DFT results

r²SCAN run on Cs3Bi (P63/mmc), spin polarization neglected finished: volume = 58.9 Å^3/atom
r²SCAN run on NaRh2O4 (Pnma) finished: volume = 10.5 Å^3/atom; vs experiment: volume 10.51 Å³/atom (diffraction)
r²SCAN run on Fe6Co (R-3m) finished: volume = 11.5 Å^3/atom
HSE run on CuCdGaS3 (C2221) finished: volume = 21.0 Å^3/atom
vdW-DF-cx run on Zr3N2 (R-3c) finished: volume = 14.2 Å^3/atom
r²SCAN run on Sc2CoGa8 (P4/mmm) finished: volume = 16.1 Å^3/atom
r²SCAN run on Ac4GeSe3 (I4/mmm) finished: volume = 32.6 Å^3/atom
r2SCAN+rVV10 run on Ga5As3Se3 (Cm) finished: volume = 23.5 Å^3/atom
r2SCAN+U run on juangodoyite Na2Cu(CO3)2 (P21/c) finished: volume = 11.5 Å^3/atom; vs experiment: volume 11.52 Å³/atom (120 K, diffraction)
r2SCAN+rVV10 run on Li2CaHfF8 (I-4) finished: volume = 11.2 Å^3/atom; vs experiment: volume 11.43 Å³/atom (diffraction)
r²SCAN run on Zr2SnC MAX phase finished: volume = 18.1 Å^3/atom
r2SCAN+rVV10 run on Ag3TiTe4 (Cmmm) finished: volume = 24.6 Å^3/atom
r2SCAN+rVV10 run on PrCu2Sn2 (I4/mmm) finished: volume = 21.0 Å^3/atom
r²SCAN run on tetragonal Ba2YTaO6 finished: volume = 15.1 Å^3/atom
r²SCAN run on LuNbN2 (Pnma) finished: volume = 12.1 Å^3/atom
r2SCANh run on Sc2GeTe4 (C2/m) finished: volume = 30.0 Å^3/atom